First-principles data

When Ag$_3$Br$_2$I [P$\bar{6}$m2, no. 187] is calculated with SevenNet-0 (machine-learned potential), the volume is 27.0 Å³ per atom.
We ran DFT (PBE) on Mg4S2SeTe [P3m1] and found that its volume is 26.6 Å³ per atom.
We ran r2SCAN+D3(BJ) on 2H-CuInO2 [P63/mmc] (+1.2% biaxial strain in the (0001) plane) and found that its volume is 13.8 Å³ per atom. When unstrained CuInO2 (R-3m) is measured, the volume is 13.60 Å³/atom (diffraction).
We ran PET-OMat-S (machine-learned potential) on Mg2Zn4S3Te3 [P3m1] and found that its volume is 25.9 Å³ per atom.
We ran DFT (PBE) on Sn3Ge3N8 [P-6] (+1% biaxial strain in the (0001) plane) and found that its volume is 14.9 Å³ per atom.
We ran DFT (PBEsol) on NbPb$_2$AlO$_6$ [Pmm2, no. 25] and found that its volume is 12.2 Å³ per atom.
We ran rigid-ion Morse (force field) on ordered Mg$_{0.75}$Zn$_{0.25}$O [P4/mmm, no. 123] (-3% uniaxial strain along [001]) and found that its volume is 9.3 Å³ per atom.
We ran DFT (PBEsol) on ordered Mg$_{0.5}$Zn$_{0.5}$O [P3m1, no. 156] (+2% biaxial strain in the (11-20) plane) and found that its volume is 12.1 Å³ per atom.
When TaNb4C5 [Amm2] is calculated with DFT (r2SCAN), the volume is 11.6 Å³ per atom.
When ZnSiN$_2$ (zinc silicon nitride) [R3m, no. 160] (-2.25% uniaxial strain along [11-20]) is calculated with PET-OMAD-S (machine-learned potential), the volume is 10.4 Å³ per atom.
We ran r2SCAN+D3(BJ) on PbSrBr$_4$ [P4/nmm, no. 129] and found that its volume is 31.9 Å³ per atom.
We ran EAM (force field) on Pb$_2$W [P6$_2$22, no. 180] (+2% biaxial strain in the (0001) plane) and found that its volume is 26.5 Å³ per atom.
When Sb4SeTe5 [C2/m] (-0.5% uniaxial strain along [100]) is calculated with PW91, the volume is 33.2 Å³ per atom.
We ran rigid-ion Morse (force field) on monoclinic zirconium oxide [P2$_1$/c, no. 14] and found that its volume is 11.8 Å³ per atom. Measurements on it find a volume of 11.72 Å³/atom (diffraction).
We ran DFT (PBEsol) on cubic Laves phase Mg$_2$Gd and found that its volume is 25.6 Å³ per atom. In the lab, Mg2Gd (Fd-3m) shows a volume of 26.04 Å³/atom (diffraction).
We ran PBE+D3(BJ) on ordered Cd$_{0.5}$Zn$_{0.5}$O [P3m1, no. 156] and found that its volume is 14.3 Å³ per atom.